In experiments on LaBr3 (P63/m), the band gap is 5.9 eV. When hexagonal LaBr3 [P63/m] (on the r2SCAN+rVV10 structure) is calculated with r2SCANh, the calculated least direct gap is 4.57 eV.

In experiments on Co2SiO4 (Pnma), a = 10.284 Å (powder XRD with Si standard, on the paper's own axes). When Co2SiO4 [Pnma] is calculated with BLYP, the lattice constant a is 10.529 Å, the lattice constant b is 6.044 Å and the lattice constant c is 4.875 Å.

Experimentally, TiCoSb (F-43m) has a longitudinal speed of sound of 5.691 km/s (half-Heusler, ceramic), a transverse speed of sound of 3.23 km/s (half-Heusler, ceramic) and a Debye temperature of 417 K (half-Heusler, from elastic constants, sound velocity measurement). We ran r2SCAN+rVV10 on half-Heusler titanium cobalt antimonide and found that its longitudinal speed of sound is 5.99 km/s, its transverse speed of sound is 3.37 km/s and its Debye temperature is 437 K.

When Sr2CuO2Cl2 (strontium copper oxychloride) [I4/mmm] is calculated with LDA, the energy of formation is -2.40 eV/atom.

Experimentally, MgTe2O5 (Pbcn) has a volume of 14.44 Å³/atom (295 K, diffraction). We ran PBE+D3 on MgTe2O5 [Pbcn] and found that its volume is 14.6 Å³/atom.

Measurements on OsSe2 (Pa-3) find a formation enthalpy of -120.1 kJ/mol, or -0.4149 eV/atom (298.15 K). We ran B3LYP on OsSe2 (osmium diselenide) [Pa-3] and found that its energy of formation is -0.24 eV/atom.

When NaNO2 [Imm2] is calculated with PBEsol, the elastic constant C33 is 63.9 GPa, the elastic constant C44 is 12.5 GPa and the elastic constant C66 is 10.1 GPa.

Experimentally, BP (F-43m) has an electronic permittivity of 8.2 (zinc-blende). We ran PBE+D3 on zinc-blende BP [F-43m] and found that its electronic permittivity is 9.15.